Simulation summary

## Ca1 Cd1 Sb2 (space group P4/nmm, tetragonal), wavelength: 633, thickness: 10
r2SCAN+rVV10, from the optical spectrum results
ħω_p (Drude): 4.44 eV

## cubic Laves phase LaNi2
r2SCAN+rVV10 results
volume per atom: 16.0 Å³ per atom
measured: volume = 15.86 Å³/atom (diffraction)

## skutterudite NiP3
DFT (r2SCAN) results
volume per atom: 14.8 Å³ per atom
measured: volume = 14.92 Å³/atom (diffraction)

## Hf5H3 (space group R-3m)
DFT (r2SCAN) results
computed electronic band gap: 0.00 eV

## hcp TcH
linear response in PBEsol results
λe-ph: 0.38

## Hf1 O4 Sn2 (space group P2_1/c, monoclinic)
DFT (r2SCAN) results
mass density: 6.65 g/cm^3
decomposition energy ΔEd (compound minus competing phases): 52 meV per atom
crystal binding energy relative to isolated atoms: 5.84 eV atom⁻¹

## half-Heusler TaRuSb, element: Sb
PBEsol, harmonic results
Sb RMS thermal displacement per Cartesian direction at 298 K from PBEsol: 0.062 Å

## Li2ZnMo2N4 (space group P31m)
DFT (r2SCAN) results
total magnetic moment per atom: 0.00 Bohr magnetons per atom